[PBEsol] Bi₂SrNaO₆ (#26): volumetric mass density = 7.24 g/cm3, DOS at the Fermi level = 0.14 per eV per atom
[r2SCAN+rVV10] ordered Mg₀.₅Cd₀.₅Cl₂ (#10): calculated lowest direct bandgap = 4.54 eV
[r2SCAN+rVV10] Li₄TeI₂ (#164): mean atomic volume = 27.2 A^3/atom
[r2SCAN+rVV10] ferroelectric LN (#161): mean atomic volume = 10.5 A^3/atom; vs experiment: volume = 10.63 Å³/atom (293 K, diffraction)